Simulation summary

compound & symmetry & case & experiment & method & result \\
\hline
HfTiSi4 & F222 & - & - & PBE & unit-cell edge length a 4.935 Å; b 8.460 Å; length of lattice vector c 8.766 Å \\
FeCo2Ni2 & C2/m & - & - & PBEsol & unit-cell edge length a 8.137 Å; b 2.460 Å; length of lattice vector c 6.053 Å; theoretical density 9.153 g/cm³; average nearest-neighbour interatomic distance 2.449 Å; angle β between the conventional lattice vectors a and c 119.3 ° \\
molybdenum(IV) sulfide (MoS2) & - & tantalum-on-molybdenum substitution in a sheet, on 1 of 12 sublattice sites & - & PBE & unit-cell edge length a 3.202 Å; distance between the outermost atomic planes 3.139 Å; mean dopant–neighbour distance over the 6 closest atoms 2.456 Å; change in the in-plane area per atom 1.225 % \\
gallium antimonide-I & - & selenium-on-antimony substitution, on 1 of 16 sublattice sites & - & PBEsol & unit-cell edge length a 6.112 Å; mean dopant–neighbour distance over the 4 closest atoms 2.606 Å; change in cell volume per atom -0.020 % \\
Lu3Pt2NiBi3 & Imm2 & - & - & PBEsol & unit-cell edge length a 4.589 Å; b 13.74 Å; length of lattice vector c 6.498 Å; theoretical density 12.97 g/cm³; average nearest-neighbour interatomic distance 2.768 Å; separation of the closest pair of atoms 2.715 Å \\
Y2BNBr2 & - & ultrathin sheet & - & PBE & unit-cell edge length a 3.807 Å; b 7.159 Å; distance between the outermost atomic planes 6.672 Å \\
cubic Bi3Sr4 & I-43d, #220 & germanium-on-bismuth substitution, 16.7% Ge-doped & - & LDA & unit-cell edge length a 9.833 Å; mean dopant–neighbour distance over the 8 closest atoms 3.374 Å; change in cell volume per atom -2.277 % \\
orthorhombic GaInAlPSb2 & C222_1, #20 & - & - & PBEsol & unit-cell edge length a 6.041 Å; b 18.06 Å; length of lattice vector c 6.034 Å; theoretical density 4.905 g/cm³; average nearest-neighbour interatomic distance 2.556 Å; separation of the closest pair of atoms 2.415 Å \\
zinc-blende aluminium phosphide & - & zinc-on-aluminum substitution, on 1 of 27 sublattice sites & - & PBE & unit-cell edge length a 5.506 Å; mean dopant–neighbour distance over the 4 closest atoms 2.388 Å; change in cell volume per atom -0.040 % \\
cubic ordered Cd0.25Hg0.75Te & P-43m, #215 & arsenic-on-tellurium substitution, 25% As-doped & - & PBE & unit-cell edge length a 6.511 Å; mean dopant–neighbour distance over the 4 closest atoms 2.636 Å; change in cell volume per atom -6.058 % \\
monoclinic CaSrN & P2/m, #10 & - & - & r2SCAN & unit-cell edge length a 6.431 Å; b 3.720 Å; length of lattice vector c 6.954 Å; theoretical density 2.909 g/cm³; average nearest-neighbour interatomic distance 2.478 Å; angle β between the conventional lattice vectors a and c 103.4 ° \\
monoclinic AlGa5N6 & Cm, #8 & - & - & PBEsol & unit-cell edge length a 16.46 Å; b 3.170 Å; length of lattice vector c 5.155 Å \\
Heusler InCo2Fe & - & nickel-on-cobalt substitution, on 1 of 16 sublattice sites & - & PBEsol & unit-cell edge length a 5.890 Å; mean dopant–neighbour distance over the 8 closest atoms 2.566 Å; change in cell volume per atom 0.345 % \\
MgGeAs2 & Pna21 & - & - & PBEsol & unit-cell edge length a 7.008 Å; b 8.393 Å; length of lattice vector c 6.722 Å; theoretical density 4.146 g/cm³; average nearest-neighbour interatomic distance 2.469 Å; separation of the closest pair of atoms 2.421 Å \\
orthorhombic zirconium oxide (ZrO2) & Pnma, #62 & hafnium-on-zirconium substitution, on 1 of 8 sublattice sites & - & PBE & unit-cell edge length a 6.520 Å; b 4.035 Å; length of lattice vector c 9.766 Å; mean dopant–neighbour distance over the 5 closest atoms 2.034 Å; change in cell volume per atom -0.374 % \\
tetragonal VGaPb2O6 & P4/mmm, #123 & - & - & PBEsol & unit-cell edge length a 3.861 Å; length of lattice vector c 7.787 Å; theoretical density 9.028 g/cm³; average nearest-neighbour interatomic distance 2.044 Å; average distance d_avg from V to the 6 nearest atoms 1.897 Å \\
paraelectric SbSI & Pnma & Mg substituting for Sb, 1 in 8 & - & r²SCAN+D3(BJ) & unit-cell edge length a 8.690 Å; b 3.997 Å; length of lattice vector c 10.38 Å; mean dopant–neighbour distance over the 3 closest atoms 2.539 Å; change in cell volume per atom -0.294 % \\
rhombohedral Hg2MgLi4Ge & R3m, #160 & - & - & PBEsol & unit-cell edge length a 4.559 Å; length of lattice vector c 22.85 Å; theoretical density 6.370 g/cm³; average nearest-neighbour interatomic distance 2.749 Å; separation of the closest pair of atoms 2.717 Å \\
tetragonal Al2CuNi & P4/mmm, #123 & - & - & PBE & unit-cell edge length a 2.928 Å; length of lattice vector c 5.919 Å \\
rhombohedral Zr4C3N & R-3m, #166 & boron-on-carbon substitution (site 2 of 2), on 1 of 12 sublattice sites & - & PBEsol & unit-cell edge length a 3.292 Å; length of lattice vector c 32.21 Å; mean dopant–neighbour distance over the 6 closest atoms 2.356 Å; change in cell volume per atom 0.641 % \\
HfPtSi & Pnma & - & a = 6.549, b = 3.883, c = 7.506 Å (powder XRD, on the paper's own axes) & PBE & unit-cell edge length a 6.595 Å; b 3.900 Å; length of lattice vector c 7.571 Å \\
monoclinic ordered Sc0.25Al0.25In0.5N & P2/m, #10 & tin-on-indium substitution (site 2 of 2), -1% biaxial strain in the (001) plane (indexed on the ordered cell), 1 in 8 & - & PBE & unit-cell edge length a 5.469 Å; b 3.170 Å; length of lattice vector c 5.582 Å; mean dopant–neighbour distance over the 6 closest atoms 2.228 Å; change in cell volume per atom 0.663 % \\
hexagonal rubidium graphite (RbC8) & P6/mmm, #191 & nitrogen-on-carbon substitution (site 2 of 2), 4.17% N-doped & - & PBE & unit-cell edge length a 4.960 Å; length of lattice vector c 5.766 Å; mean dopant–neighbour distance over the 3 closest atoms 1.427 Å; change in cell volume per atom -0.942 % \\
trigonal ordered In0.5Ga0.5N & P3m1, #156 & - & - & PBEsol & unit-cell edge length a 3.354 Å; length of lattice vector c 5.501 Å \\
monoclinic ordered PbS0.125Se0.375Te0.5 & C2/m, #12 & bismuth-on-tellurium substitution (site 2 of 2), 12.5% Bi-doped & - & PBEsol & unit-cell edge length a 15.29 Å; b 8.797 Å; length of lattice vector c 7.657 Å; mean dopant–neighbour distance over the 6 closest atoms 3.184 Å; change in cell volume per atom -0.343 % \\
TiTaNb2C2 & P3m1 & V substituting for Ta, 1 in 4 & - & PBEsol & unit-cell edge length a 3.067 Å; length of lattice vector c 9.780 Å; mean dopant–neighbour distance over the 3 closest atoms 2.050 Å; change in cell volume per atom -1.337 % \\
trigonal hafnium diselenide (HfSe2) & P-3m1, #164 & phosphorus-on-selenium substitution, biaxial ε_∥ = -1% on (0001), 25% P & - & PBE+D3(BJ) & unit-cell edge length a 3.678 Å; length of lattice vector c 5.847 Å; mean dopant–neighbour distance over the 3 closest atoms 2.580 Å; change in cell volume per atom -3.970 % \\
Janus PtSSe & P3m1 & - & - & PBE+D3(BJ) & unit-cell edge length a 3.677 Å; length of lattice vector c 4.709 Å; theoretical density 9.221 g/cm³; average nearest-neighbour interatomic distance 2.450 Å; average spacing between adjacent layers 4.709 Å \\
trigonal ordered In0.5Al0.5N & P3m1, #156 & - & - & LDA & unit-cell edge length a 3.283 Å; length of lattice vector c 5.412 Å; theoretical density 5.582 g/cm³; average nearest-neighbour interatomic distance 1.940 Å; separation of the closest pair of atoms 1.855 Å \\
Pb6SeS5 & C2/m & - & - & PBE & unit-cell edge length a 7.401 Å; b 12.82 Å; length of lattice vector c 7.402 Å; theoretical density 7.433 g/cm³; average nearest-neighbour interatomic distance 2.996 Å; angle β between the conventional lattice vectors a and c 109.5 ° \\
tetragonal CuNi & P4/nmm, #129 & - & - & PBEsol & unit-cell edge length a 2.478 Å; length of lattice vector c 7.044 Å \\
hexagonal ordered Ge1.5Si1.5N4 & P-6, #174 & sulfur-on-nitrogen substitution (next to 3 Ge), on 1 of 16 sublattice sites & - & PBEsol & unit-cell edge length a 7.985 Å; length of lattice vector c 3.026 Å; mean dopant–neighbour distance over the 3 closest atoms 2.253 Å; change in cell volume per atom 4.997 % \\